Calculated properties

With DFT (r2SCAN), we obtain for Y3Sb2Se (P-3m1) a lattice parameter a of 4.296 Å and a c of 10.48 Å.
Calculations on In5AlAs4Sb2 (P1) with DFT (r2SCAN) yield a lattice parameter a of 4.371 Å, a b of 7.188 Å and a c of 11.53 Å.
With r²SCAN+D3(BJ), we obtain for BiIn2SbTe6 (Pm) a lattice parameter a of 7.436 Å, a b of 4.298 Å, a c of 10.52 Å, a calculated density of 6.743 g/cm³, a mean nearest-neighbour (NN) spacing of 2.965 Å and an angle β between the conventional lattice vectors a and c of 103.8 deg.
Calculations on Ba2TbNbO6 (I4/m) with DFT (PBEsol) yield a lattice parameter a of 5.926 Å, a c of 8.484 Å, a calculated density of 6.939 g/cm³, a mean nearest-neighbour (NN) spacing of 2.174 Å and a shortest interatomic contact of 1.994 Å. Measurements on it find a = 5.984, c = 8.482 Å (diffraction).
With DFT (r2SCAN), we obtain for MgNb2S4 (Pnnm) a lattice parameter a of 5.803 Å, a b of 12.90 Å, a c of 3.386 Å, a calculated density of 4.435 g/cm³, a mean nearest-neighbour (NN) spacing of 2.488 Å and a shortest interatomic contact of 2.482 Å.
With DFT (r2SCAN), we obtain for LaPdCuGa (R3m) a lattice parameter a of 4.348 Å, a c of 14.85 Å, a calculated density of 7.757 g/cm³, a mean nearest-neighbour (NN) spacing of 2.662 Å and a shortest interatomic contact of 2.540 Å.
Calculations on a Mn-for-Ni substitution in Cu3Au-type Ni3In (x_Mn = 8.33%) with DFT (r2SCAN) yield a lattice parameter a of 3.722 Å, an average distance from the dopant site to its 12 nearest neighbors of 2.648 Å and a volume change per atom of 1.876 %.
With DFT (r2SCAN), we obtain for SrCaInN (Cmcm) a lattice parameter a of 3.649 Å, a b of 21.55 Å, a c of 4.966 Å, a calculated density of 4.364 g/cm³, a mean nearest-neighbour (NN) spacing of 2.567 Å and a shortest interatomic contact of 2.415 Å.
With DFT (r2SCAN), we obtain for Hf2WIrO8 (Cmm2) a lattice parameter a of 6.785 Å, a b of 6.806 Å, a c of 6.150 Å, a calculated density of 10.07 g/cm³, a mean nearest-neighbour (NN) spacing of 2.001 Å and a shortest interatomic contact of 1.933 Å.
Calculations on a Pd-for-Ni substitution in NiCo2S4 (I4_1/amd) (1 in every 4 substituted) with DFT (r2SCAN) yield a lattice parameter a of 6.612 Å, a c of 9.367 Å, an average distance from the dopant site to its 4 nearest neighbors of 2.289 Å and a volume change per atom of 1.988 %.
With DFT (PBEsol), we obtain for a slab cut parallel to the (100) plane of CaMg2Cu4 (film thickness ~8 Å, plane indexed on the ordered lattice) a lattice parameter a of 7.677 Å, a b of 8.044 Å, a mean nearest-neighbour (NN) spacing of 2.562 Å and a z_max − z_min of the atomic positions of 6.526 Å.
Calculations on CaPdSeO6 (P312) with hybrid DFT (HSE06) yield a lattice parameter a of 4.968 Å and a c of 5.049 Å.
Calculations on a P-for-O substitution (next to 2 Ca and 3 In) in CaIn2O4 (Cmcm) (1 in every 16 substituted) with DFT (r2SCAN) yield a lattice parameter a of 3.267 Å, a b of 10.76 Å, a c of 10.61 Å, an average distance from the dopant site to its 5 nearest neighbors of 2.564 Å and a volume change per atom of 5.410 %.
Calculations on Ba8Au2AgP (P2/m) with DFT (PBEsol) yield a lattice parameter a of 7.539 Å, a b of 9.399 Å and a c of 7.797 Å.
With DFT (r2SCAN), we obtain for an O-for-N substitution (site 3 of 8) in ordered Ta0.5Nb0.5N (P3m1) (x_O = 3.12%) a lattice parameter a of 2.957 Å, a c of 22.48 Å, an average distance from the dopant site to its 6 nearest neighbors of 2.250 Å and a volume change per atom of 0.174 %.
With DFT (r2SCAN), we obtain for HfGe2SiO8 (C2/m) a lattice parameter a of 8.776 Å, a b of 5.899 Å and a c of 4.476 Å.
Calculations on a Li-for-Mg substitution in Mg2Pt9Ag (P4/mmm) (1 in every 4 substituted) with DFT (r2SCAN) yield a lattice parameter a of 3.939 Å, a c of 11.74 Å, an average distance from the dopant site to its 12 nearest neighbors of 2.751 Å and a volume change per atom of -0.940 %.
With hybrid DFT (HSE06), we obtain for Ba2AuO2Br (R-3m) a lattice parameter a of 4.323 Å and a c of 30.20 Å.
With DFT (PBEsol), we obtain for a Ba-for-Fr substitution in FrTlCl3 (R-3) (1 in every 6 substituted) a lattice parameter a of 8.018 Å, a c of 18.15 Å and a volume change per atom of -0.486 %.
Calculations on an I-for-Br substitution in Sr4BiTe2Br (I4/mmm) (1 in every 4 substituted) with DFT (r2SCAN) yield a lattice parameter a of 6.690 Å, a c of 13.54 Å, an average distance from the dopant site to its 6 nearest neighbors of 3.455 Å and a volume change per atom of 0.876 %.
With DFT (r2SCAN), we obtain for Ti2Ta2C3 (P-1) a lattice parameter a of 3.117 Å, a b of 5.325 Å and a c of 5.414 Å.
With DFT (r2SCAN), we obtain for Ga2AlAs2Sb (P3m1) a lattice parameter a of 4.113 Å and a c of 20.38 Å.
With DFT (r2SCAN), we obtain for Hf3Ta2Ga3 (P-31m) a lattice parameter a of 7.878 Å and a c of 5.432 Å.
With DFT (r2SCAN), we obtain for a Cr-for-Ir substitution in L10 VIr (P4/mmm) (1 in every 16 substituted) a lattice parameter a of 2.745 Å, a c of 3.638 Å, an average distance from the dopant site to its 12 nearest neighbors of 2.724 Å and a volume change per atom of 0.440 %.